With r2SCAN, we obtain for rhombohedral Ba3Cr2O8 [R-3m, rhombohedral] (biaxial ε∥ = +2.25%, (10-10) plane) (remark: doubtful: the cells may differ in a second way, such as a distortion that only some of them made, so their differences needn't come from the stated change) a maximum local spin moment of 0.752 μ_B and a strain energy Es of -0.056 meV per atom.
Calculations on triclinic CuWO4 [P-1] with r2SCAN yield a maximum local spin moment of 0.685 μ_B. In the lab, it shows an ordered moment of 0.67 μB (triclinic cuproscheelite, for Cu).
With r2SCAN, we obtain for tetragonal Ru2Ir9Co [P4/mmm, tetragonal] (+2.4% biaxial (001) strain at constant perpendicular cell length) (remark: doubtful) a maximum local spin moment of 2.213 μ_B.
With HSE12, we obtain for K2BaMnV2O8 [P-3m1] (-1% biaxial strain in the (11-20) plane) a maximum local spin moment of 4.566 μ_B.
With PBEsol, we obtain for hexagonal CmCl3 [P63/m, hexagonal] a maximum local spin moment of 6.676 μ_B.
Calculations on monoclinic VTiNbS6 [Cm, monoclinic] (-0.75% uniaxial strain parallel to [010]) with HSE06+D3(BJ) yield a maximum local spin moment of 1.406 μ_B.
With v2-sregTM, we obtain for Cs2NaMnH6 [P-3m1] a maximum local spin moment of 2.000 μ_B.
With r2SCAN, we obtain for hexagonal UCoAl [P-62m, hexagonal] (biaxial ε∥ = +2.25%, (0001) plane) (remark: doubtful: a reported test of magnetic order or of stability may not show what is said of it) a maximum local spin moment of 1.841 μ_B.
Calculations on monoclinic CrIBr2 [C2, monoclinic] (spins antiparallel between neighbouring (001) planes) with HSE06 yield a maximum local spin moment of 3.094 μ_B.
Calculations on tetragonal BaSrFe2O6 [P4/mmm, tetragonal] (two-up, one-down spin sequence) with SCAN+rVV10 yield a maximum local spin moment of 3.379 μ_B.
Calculations on C14H10Br4FeS9 [P-1] (at 2 GPa) with rVV10+SOC yield a maximum local spin moment of 3.597 μ_B and a maximum absolute site-resolved orbital moment m_orb of 0.071 μ_B.
With r²SCAN0, we obtain for PdNiF6 [R-3] (spins up-down-up-down) a maximum local spin moment of 1.792 μ_B and a magnetic energy difference E − E(FM start) of 1.500 meV per Ni atom.
With HSE06, we obtain for orthorhombic SrCuMn2F8 [Cmmm, orthorhombic] (at the lattice parameters of SrCuFe2F8) (remark: doubtful) a maximum local spin moment of 4.622 μ_B.
Calculations on NbVI6 [P-31m] with r2SCAN yield a maximum local spin moment of 2.459 μ_B.
Calculations on monoclinic MnV2S2Se2 [C2/m, monoclinic] (ferromagnetic alignment) with HSE06 yield a maximum local spin moment of 4.018 μ_B.
Calculations on trigonal LaMnSbO6 [P312, trigonal] (biaxial ε∥ = +2%, (0001) plane) with AM05 yield a maximum local spin moment of 2.591 μ_B.